{"compound": "PtNiGeSi", "space_group": "P4mm", "system": "+3% biaxial strain in the (010) plane", "method": "PBE", "lattice constant c [Å]": 5.150, "density [g/cm³]": 10.24, "mean distance to the nearest neighbour [Å]": 2.498, "shortest distance from Ge to its first shell of neighbours [Å]": 2.490, "longest distance from Ge to its first shell of neighbours [Å]": 2.593, "strain normal to the (010) plane [%]": -4.520}
{"compound": "NaPdPSe4", "space_group": "I4/mcm", "system": "-1% biaxial strain in the (100) plane", "method": "PBEsol", "lattice constant c [Å]": 12.86, "density [g/cm³]": 4.422, "mean distance to the nearest neighbour [Å]": 2.383, "shortest distance from Pd to its first shell of neighbours [Å]": 2.437, "longest distance from Pd to its first shell of neighbours [Å]": 2.437, "strain normal to the (100) plane [%]": 0.984}
{"compound": "TaNbCN", "space_group": "P4/mmm", "system": "+2.4% biaxial strain in the (100) plane", "method": "r2SCAN", "lattice constant c [Å]": 4.564, "density [g/cm³]": 11.03, "mean distance to the nearest neighbour [Å]": 2.224, "shortest distance from N to its first shell of neighbours [Å]": 2.224, "longest distance from N to its first shell of neighbours [Å]": 2.282, "strain normal to the (100) plane [%]": -1.637}
{"compound": "Cu2AlGaO4", "space_group": "P-3m1", "system": "-1.6% biaxial strain in the (10-10) plane", "method": "PBE", "lattice constant c [Å]": 11.32, "density [g/cm³]": 5.628, "mean distance to the nearest neighbour [Å]": 1.875, "shortest distance from Ga to its first shell of neighbours [Å]": 1.977, "longest distance from Ga to its first shell of neighbours [Å]": 2.001, "strain normal to the (10-10) plane [%]": 1.114}
{"compound": "PtPd2", "space_group": "I4/mmm", "system": "+2% uniaxial strain along [100]", "method": "PBE", "lattice constant c [Å]": 11.69, "density [g/cm³]": 14.62, "mean distance to the nearest neighbour [Å]": 2.785, "shortest distance from Pt to its first shell of neighbours [Å]": 2.786, "longest distance from Pt to its first shell of neighbours [Å]": 2.844, "mean transverse strain [%]": -0.760}
{"compound": "NbTiN2", "space_group": "P4/mmm", "system": "+2% biaxial strain in the (100) plane", "method": "PBEsol", "lattice constant c [Å]": 4.390, "density [g/cm³]": 6.870, "mean distance to the nearest neighbour [Å]": 2.156, "shortest distance from N to its first shell of neighbours [Å]": 2.156, "longest distance from N to its first shell of neighbours [Å]": 2.195, "strain normal to the (100) plane [%]": -1.310}
{"compound": "ScGaN2", "space_group": "R-3m", "system": "-1.5% uniaxial strain along [11-20]", "method": "PBEsol", "lattice constant c [Å]": 14.81, "density [g/cm³]": 5.785, "mean distance to the nearest neighbour [Å]": 2.140, "shortest distance from Ga to its first shell of neighbours [Å]": 2.123, "longest distance from Ga to its first shell of neighbours [Å]": 2.191, "mean transverse strain [%]": 0.456}
{"compound": "NbWCr2N2", "space_group": "P4/nmm", "system": "+0.75% biaxial strain in the (100) plane", "method": "PBE", "lattice constant c [Å]": 14.79, "density [g/cm³]": 10.20, "mean distance to the nearest neighbour [Å]": 2.073, "shortest distance from N to its first shell of neighbours [Å]": 1.988, "longest distance from N to its first shell of neighbours [Å]": 2.327, "strain normal to the (100) plane [%]": -0.564}
{"compound": "Ba2TiSnO6", "space_group": "P4/mmm", "system": "-0.8% biaxial strain in the (100) plane", "method": "PBE", "lattice constant c [Å]": 8.131, "density [g/cm³]": 6.481, "mean distance to the nearest neighbour [Å]": 2.181, "shortest distance from Ba to its first shell of neighbours [Å]": 2.839, "longest distance from Ba to its first shell of neighbours [Å]": 2.946, "strain normal to the (100) plane [%]": 0.566}
{"compound": "TlSbO3", "space_group": "R-3", "measured": "a = 5.315, c = 21.514 Å (powder, X-ray diffraction)", "method": "PBE", "remark": "doubtful", "lattice constant c [Å]": 24.83}
{"compound": "InPS4", "space_group": "I-4", "system": "+2% uniaxial strain along [100]", "measured": "unstrained InPS4 (tetragonal, I-4): c = 9.02 Å, density = 3.16 g/cm³", "method": "PBE", "lattice constant c [Å]": 9.029, "density [g/cm³]": 2.875, "mean distance to the nearest neighbour [Å]": 2.138, "shortest distance from In to its first shell of neighbours [Å]": 2.525, "longest distance from In to its first shell of neighbours [Å]": 2.527, "mean transverse strain [%]": -0.390}
{"compound": "Y2PCl3", "space_group": "P4/mmm", "system": "+1.5% biaxial strain in the (100) plane", "method": "PBEsol", "lattice constant c [Å]": 5.309, "density [g/cm³]": 3.253, "mean distance to the nearest neighbour [Å]": 2.679, "shortest distance from Y to its first shell of neighbours [Å]": 2.655, "longest distance from Y to its first shell of neighbours [Å]": 2.777, "strain normal to the (100) plane [%]": -0.271}
{"compound": "Ti6GaPb", "space_group": "P-6m2", "system": "+1% uniaxial strain along [11-20]", "method": "PBE", "lattice constant c [Å]": 4.735, "density [g/cm³]": 6.645, "mean distance to the nearest neighbour [Å]": 2.879, "shortest distance from Pb to its first shell of neighbours [Å]": 2.910, "longest distance from Pb to its first shell of neighbours [Å]": 2.957, "mean transverse strain [%]": -0.417}
{"compound": "K2HgAs", "space_group": "P6_3/mmc", "system": "-1% biaxial strain in the (10-10) plane", "method": "PBEsol", "lattice constant c [Å]": 10.41, "density [g/cm³]": 4.838, "mean distance to the nearest neighbour [Å]": 3.206, "shortest distance from K to its first shell of neighbours [Å]": 3.441, "longest distance from K to its first shell of neighbours [Å]": 3.490, "strain normal to the (10-10) plane [%]": 1.428}
{"compound": "Mn2FeNi", "space_group": "P4/mmm", "system": "-2.25% biaxial strain in the (100) plane", "method": "PBEsol", "lattice constant c [Å]": 5.469, "density [g/cm³]": 8.420, "mean distance to the nearest neighbour [Å]": 2.424, "shortest distance from Ni to its first shell of neighbours [Å]": 2.452, "longest distance from Ni to its first shell of neighbours [Å]": 2.452, "strain normal to the (100) plane [%]": 3.091}
{"compound": "Ba2SrTi3O9", "space_group": "P4mm", "system": "+0.5% biaxial strain in the (100) plane", "method": "PBE", "lattice constant c [Å]": 12.50, "density [g/cm³]": 5.453, "mean distance to the nearest neighbour [Å]": 2.083, "shortest distance from Sr to its first shell of neighbours [Å]": 2.684, "longest distance from Sr to its first shell of neighbours [Å]": 2.949, "strain normal to the (100) plane [%]": -0.345}
{"compound": "HfZrTiN3", "space_group": "I4mm", "system": "+1.5% biaxial strain in the (100) plane", "method": "PBEsol", "lattice constant c [Å]": 13.52, "density [g/cm³]": 8.914, "mean distance to the nearest neighbour [Å]": 2.191, "shortest distance from Hf to its first shell of neighbours [Å]": 2.136, "longest distance from Hf to its first shell of neighbours [Å]": 2.318, "strain normal to the (100) plane [%]": -1.009}
{"compound": "Sn2Si3C5", "space_group": "R3m", "system": "+2% biaxial strain in the (10-10) plane", "method": "PBEsol", "lattice constant c [Å]": 41.19, "density [g/cm³]": 4.918, "mean distance to the nearest neighbour [Å]": 1.946, "shortest distance from Si to its first shell of neighbours [Å]": 1.871, "longest distance from Si to its first shell of neighbours [Å]": 2.010, "strain normal to the (10-10) plane [%]": -0.875}
{"compound": "HfTi2Nb2N5", "space_group": "R-3m", "system": "+1.2% uniaxial strain along [11-20]", "method": "PBEsol", "lattice constant c [Å]": 37.52, "density [g/cm³]": 8.576, "mean distance to the nearest neighbour [Å]": 2.147, "shortest distance from Hf to its first shell of neighbours [Å]": 2.204, "longest distance from Hf to its first shell of neighbours [Å]": 2.213, "mean transverse strain [%]": -0.323}
{"compound": "hcp Zr", "system": "+2% biaxial strain in the (10-10) plane", "measured": "unstrained Zr (α, hcp, P63/mmc): a = 3.23, c = 5.15 Å (phase stable below 840 C), density = 6.52 g/cm³ (293 K)", "method": "PBE", "lattice constant c [Å]": 5.275, "density [g/cm³]": 6.329, "mean distance to the nearest neighbour [Å]": 3.208, "shortest distance from Zr to its first shell of neighbours [Å]": 3.208, "longest distance from Zr to its first shell of neighbours [Å]": 3.298, "strain normal to the (10-10) plane [%]": -1.733}
{"compound": "TaNbC2", "space_group": "P-6", "system": "-1% biaxial strain in the (10-10) plane", "method": "PBEsol", "lattice constant c [Å]": 5.946, "density [g/cm³]": 10.43, "mean distance to the nearest neighbour [Å]": 2.148, "shortest distance from Nb to its first shell of neighbours [Å]": 2.168, "longest distance from Nb to its first shell of neighbours [Å]": 2.198, "strain normal to the (10-10) plane [%]": 1.391}
{"compound": "AgCuAl2", "space_group": "P4mm", "system": "+3% uniaxial strain along [100]", "method": "PBEsol", "lattice constant c [Å]": 7.434, "density [g/cm³]": 6.248, "mean distance to the nearest neighbour [Å]": 2.656, "shortest distance from Ag to its first shell of neighbours [Å]": 2.742, "longest distance from Ag to its first shell of neighbours [Å]": 2.885, "mean transverse strain [%]": -1.069}
{"compound": "BaCaVO4", "space_group": "I4mm", "system": "-1.5% biaxial strain in the (100) plane", "method": "PBEsol", "lattice constant c [Å]": 12.51, "density [g/cm³]": 5.362, "mean distance to the nearest neighbour [Å]": 2.082, "shortest distance from Ca to its first shell of neighbours [Å]": 2.495, "longest distance from Ca to its first shell of neighbours [Å]": 2.697, "strain normal to the (100) plane [%]": 1.198}
{"compound": "Pt2CuAl", "space_group": "P4/mmm", "system": "+0.5% biaxial strain in the (100) plane", "method": "PBE", "lattice constant c [Å]": 3.549, "density [g/cm³]": 14.07, "mean distance to the nearest neighbour [Å]": 2.666, "shortest distance from Al to its first shell of neighbours [Å]": 2.666, "longest distance from Al to its first shell of neighbours [Å]": 2.827, "strain normal to the (100) plane [%]": -0.508}